Simulation summary

At the LDA level, Mo2C (P-31m, #162) shows a volume per atom of 12.1 Å3/atom. According to PET-OMAD-S (machine-learned potential), YAu (Cmcm, #63) has a volume per atom of 23.0 Å3/atom. In experiments on YAu (Pm-3m), the volume is 22.54 Å³/atom (diffraction). At the rev-vdW-DF2 level, MgIn2SnS4 (I-42m, #121) shows a volume per atom of 24.6 Å3/atom. At the vdW-DF-C09 level, Tl2SCl6 (Fm-3m) shows a volume per atom of 23.7 Å3/atom. According to PBEsol, Ti3InB4 (Pmmm, #47) has a volume per atom of 10.8 Å3/atom. According to r2SCAN, CaLaPd2As2 (P-3m1, #164) (uniaxially strained by +3.6% along [11-20]) has a volume per atom of 22.1 Å3/atom. According to MACE-MPA-0+D3(BJ) (machine-learned potential), Ca3ZnN2O (P4/mmm, #123) has a volume per atom of 15.1 Å3/atom. According to PBEsol, Ge3C (P3m1) has a volume per atom of 17.0 Å3/atom.